Calculated properties

Crystal; Symmetry; Case; Method; Remark; Result; measured
La2ZrScGa4; #123; -; DFT-r2SCAN; -; "density 6.406 g/cm³; mean distance to the nearest neighbour 2.964 Å; lattice constant a 5.073 Å; lattice constant c 6.978 Å; mean distance from the Zr site to its 8 nearest neighbours 2.907 Å"; -
Sc2MnCuPb4; #38; -; DFT-PBEsol; -; net moment 0.4 μB/atom; -
ordered InP0.5As0.5; #115; -; DFT-HSE06; -; computed band gap 0.6 eV; -
CsCl-type CuTi; -; -; DFT-PBEsol; -; bulk modulus 142 GPa; -
LiCd2InSe4; #121; ε_biax = +3% in the (001) plane, all other strains zero; PBE0; -; computed band gap 2.5 eV; -
Sr2CoO3Cl; P4/nmm; spins alternating (100) planes; HISS; doubtful; energy relative to the ferromagnetic start -120.3 meV per Co atom; -
Co2Rh4Ni5; P-1; -; MACE-MPA-0 (machine-learned potential); -; energy of formation 0.0 eV/atom; -
ReWS3Se; #156; -; rVV10; -; bulk modulus 49 GPa; -
In6PBi2Sb3; Cm; -; N12; -; density of states within about 0.4 eV of the Fermi level 0.106 states/eV per atom; -
RuCu4Al5; C2/m; -; MACE-MPA-0 (machine-learned potential); -; lowest optical phonon at the zone centre (negative if imaginary) 81.64 cm⁻¹; -
TiGe2SiO8; #65; -; rigid-ion Morse (force field); -; "shear modulus (Hill average) 151.2 GPa; Young's modulus (Hill average) 382.4 GPa; Poisson's ratio (Hill average) 0.264; longitudinal speed of sound in a polycrystal 9.577 km/s; transverse speed of sound in a polycrystal 5.423 km/s; elastic Debye temperature 850.9 K"; -
K2Hf2O5; #12; -; B3LYP; -; "computed smallest direct gap 5.502 eV; median energy of the optical transitions 11.16 eV"; -
AlB2-type TiB2; #191; -; BLYP; -; volume 9 Å³/atom; volume = 8.55 Å³/atom (diffraction)
Ti3Pb; #221; -; DFT-PBEsol; doubtful: two programs disagree under PBEsol; "reflectance at 589 nm 62.70 %; refractive index at 589 nm 2.896; extinction coefficient at 589 nm 3.984; refractive index at 193 nm 1.390"; -
Sr2RuAlO6; #225; -; MS2; not the ground state; net moment 0.3 μB/atom; -
NiAl4; #87; under biaxial strain of +1.2% in the (001) plane; DFT-r2SCAN; -; volume 14 Å³/atom; -